{"compound": "Sr2Au4AgSn3", "space_group": "P-4m2", "method": "PET-OMat-S (machine-learned potential)", "volume [Å³ per atom]": 25.4}
{"compound": "NbMnFe", "space_group": "Imma", "system": "-1% uniaxial strain along [100]", "method": "PET-OMat-S (machine-learned potential)", "volume [Å³ per atom]": 13.0}
{"compound": "orthorhombic CS₂", "space_group": "Pna2₁", "system": "under 1.5 GPa", "method": "r2SCAN+D3(BJ)", "volume [Å³ per atom]": 22.7}
{"compound": "rhombohedral C₃H₁₂GaN", "space_group": "R3m", "method": "HSE06+D3", "volume [Å³ per atom]": 9.3, "lab value": "volume 9.78 Å³/atom (150 K, diffraction)"}
{"compound": "Co2NiCu3Sn2", "space_group": "Pm", "system": "+0.5% uniaxial strain along [001]", "method": "SevenNet-0 (machine-learned potential)", "volume [Å³ per atom]": 13.5}
{"compound": "triclinic Mo₂TiHfO₁₀", "space_group": "P1̄", "system": "ε_[001] = +1.6%, uniaxial", "method": "r2SCAN+rVV10", "volume [Å³ per atom]": 14.5}
{"compound": "rhombohedral ordered In₀.₇₅Ga₀.₂₅Se", "space_group": "R3m", "system": "-1% (0001) biaxial strain", "method": "r2SCAN+D3(BJ)", "volume [Å³ per atom]": 27.9}
{"compound": "SrAsH", "space_group": "R3m", "system": "-1.5% biaxial strain in the (0001) plane", "method": "DFT (PBEsol)", "volume [Å³ per atom]": 21.0}